Calculated properties

VIrO4 (P-42_1m) / r2SCAN / formation energy from the elements: -1.8 eV per atom
KSi2As2 (C2/m) / r2SCAN / average volume per atom: 25 Å^3/atom
Ga2Ba3N4 (Pnna) / HSE06 / calculated VBM–CBM gap: 2.7 eV
CsFeTe2 (I-4m2) / r²SCAN+rVV10 / ρ_calc: 5.26 g cm⁻³ / energy of cohesion: 3.26 eV per atom
MoMgO4 (F-43m) / PBE / total magnetic moment per atom: 0.0 μB per atom
ZrBe2 (P42/mmc) / r2SCAN / total magnetic moment per atom: 0.0 μB per atom
Nb3RbO2N4 (Immm) / r²SCAN+rVV10 / average volume per atom: 15 Å^3/atom
Ga2Gd3 (P4/mbm) / r2SCAN / average volume per atom: 26 Å^3/atom [lab value: Ga2Gd3 (I4/mcm): volume = 25.62 Å³/atom (diffraction)]